Compound	Space group	System	Method	Remark	Work function [eV]	experiment
(110)-oriented MnIrCoAl surface	F-43m, cubic	8.3 Å slab	DFT (PBEsol)	-	4.8	-
(100)-oriented Ti5WZn2 surface	I4/mmm, tetragonal	4.5 Å slab	BEEF-vdW	-	4.3	-
CaCu2In	Pmma	(001) surface, 21.5 Å film	HISS	-	3.5	-
PdNi4Cu4	I4/mmm	(110) surface, 10.7 Å film	HSE06 hybrid DFT	doubtful	4.3	-
Ir2Ni	I4/mmm	(001) surface, 21.6 Å film	r2SCAN meta-GGA	-	5.7	-
(100)-oriented SrGaN surface	P4/nmm, tetragonal	7.5 Å slab	WC	-	2.3	-
(110)-oriented D03 Mg3Pr surface	-	5.2 Å slab	mBEEF	-	3.4	-
(0001)-oriented Sc6Sn2O surface	P-3m1, trigonal	10.2 Å slab	r2SCAN+D3(BJ)-ATM	-	3.8	-
(001)-oriented Au5Cu6Zn surface	Immm, orthorhombic	5.9 Å slab	HSE06 hybrid DFT	doubtful	4.8	-
(100)-oriented perovskite SrIrO3 surface	Pnma, orthorhombic	5.6 Å slab	r2SCAN meta-GGA	-	4.4	SrIrO3 (orthorhombic perovskite, Pnma): work function = 5.3 eV (film, XPS secondary electron cut-off)
(110)-oriented La3AuGa2 surface	P4/mmm, tetragonal	10.6 Å slab	rMS-RPBEl	-	2.6	-
Sn2S3Te	-	Sb substituting for S (site 2 of 3) in a sheet, 1 in 18	DFT (PBEsol)	doubtful	5.5	-